First-principles data

* rocksalt lead(II) selenide, under biaxial strain of +1% in the (001) plane: PBE+rVV10L (remark: without LO-TO splitting) highest zone-center phonon frequency 50 cm⁻¹ [measured: unstrained PbSe (NaCl type, Fm-3m): zone-centre TO phonon = 44 cm⁻¹ (77 K)]
* W7Co (space group Cmmm): EAM (force field) (remark: without LO-TO splitting) highest zone-center phonon frequency 238 cm⁻¹
* FePtNi6 (space group Cmcm): PET-OMat-S (machine-learned potential) (remark: without LO-TO splitting) highest zone-center phonon frequency 272 cm⁻¹
* titania (space group P42/nmc): PBEsol (remark: without LO-TO splitting) highest zone-center phonon frequency 674 cm⁻¹ [measured: TiO2 (rutile, P42/mnm): highest zone-centre phonon = 826 cm⁻¹ (Raman-active B2g mode)]
* CuSe (space group P4/nmm), +0.8% uniaxial strain along [110]: PBE+D3(BJ) (remark: without LO-TO splitting) highest zone-center phonon frequency 238 cm⁻¹ [measured: unstrained CuSe (hexagonal CuSe, P63/mmc): highest zone-centre phonon = 262 cm⁻¹ (powder, micro-Raman spectroscopy)]
* HfZrCl8 (space group P2): PET-OMat-S+D3(BJ) (machine-learned potential) (remark: without LO-TO splitting) highest zone-center phonon frequency 392 cm⁻¹
* manganese(II) selenide (space group P63/mmc): optB88-vdW (remark: not the ground state; doubtful; without LO-TO splitting) highest zone-center phonon frequency 208 cm⁻¹
* Zn2SSe (space group P63mc): Stillinger-Weber (force field) (remark: without LO-TO splitting) highest zone-center phonon frequency 446 cm⁻¹
* GaP (space group R-3m), -0.5% biaxial strain in the (11-20) plane: r2SCAN (remark: without LO-TO splitting) highest zone-center phonon frequency 471 cm⁻¹ [measured: unstrained GaP (F-43m): highest zone-centre phonon = 364.8 cm⁻¹ (far-infrared ellipsometry)]
* Al2GaNP2 (space group P3m1): PET-OMAD-S+D3(BJ) (machine-learned potential) (remark: without LO-TO splitting) highest zone-center phonon frequency 687 cm⁻¹
* Mg4SeTe3 (space group P-4m2): MACE-MPA-0 (machine-learned potential) (remark: without LO-TO splitting) highest zone-center phonon frequency 274 cm⁻¹
* GeSi7 (space group Pmm2): PET-OMAD-S (machine-learned potential) (remark: without LO-TO splitting) highest zone-center phonon frequency 498 cm⁻¹